compound, symmetry, method, remark, result, expt.
Pb₃Be₃S₂Se₄, Cm, PBEsol, doubtful, effective mass of electrons 0.76 m0, -
Mg₂SiO₄, P3̄m1, MACE-MPA-0 (machine-learned potential), -, volume 10.8 Å³/atom, Mg2SiO4 (Pnma): volume = 10.37 Å³/atom (diffraction)
Ba2CuInO3S, P4/nmm, PBEsol, -, calculated smallest direct gap 0.539 eV, -
Hf₅CrN₆, C2/m, PBEsol, not the ground state, incompressibility 275 GPa, -